Calculated properties

At the HSE12s level, cubic Zr4AsP3 in No. 221 shows a calculated band gap of 0.00 eV.
At the HSE06 hybrid DFT level, rhombohedral calcium tin bismuth oxide Ca2SnBiO6 in No. 146 shows a density of states within about 0.2 eV of the Fermi energy of 0.183 states/eV per atom.
At the AM05 level, SnInO4 in I-4m2 shows a density of states within about 0.2 eV of the Fermi energy of 1.156 states/eV per atom.
According to r2SCAN meta-GGA, hexagonal hafnium nickel germanide HfNi6Ge6 in No. 191 (+1.5% biaxial strain in the (0001) plane, other dimensions held) has a calculated band gap of 0.00 eV.
In the lab, unstrained CuGaO2 (Pna21) shows a band gap of 1.47 eV (powder, diffuse reflectance absorption edge). At the HSE06 hybrid DFT level, β-CuGaO2 (-0.8% biaxial strain in the (010) plane) shows a calculated band gap of 1.00 eV.
At the mTASK level, trigonal zirconium tungsten selenide ZrW2Se8 in No. 164 (remark: doubtful) shows a CBM effective mass of 0.64 m_e.
At the PBEsol+U level, orthorhombic lithium uranium oxide Li3UO4 in No. 65 (remark: doubtful: it includes the strain energy of another functional's geometry) shows an energy relative to the I4/mmm ordering of 62.95 meV atom⁻¹.
At the GGA-PBEsol level, orthorhombic BaSrAl4Se4Te4 in No. 21 shows an E_form of -1.03 eV/atom.